Computed values

Cs3Nb2AsSe11 [Cc]
functional: vdW-DF2
average volume per atom: 35.3 Å³/atom
measured: volume = 31.08 Å³/atom (diffraction)

ilmenite-type cobalt titanate
functional: HSEsol
theoretical smallest direct gap: 3.55 eV

ZrSeS [P3m1]
functional: rVV10
cell parameter a: 3.765 Å
unit cell dimension c: 6.014 Å

monoclinic potassium hydroxide (KOH) [P2₁/c, monoclinic]
functional: PBE0
theoretical bandgap: 6.24 eV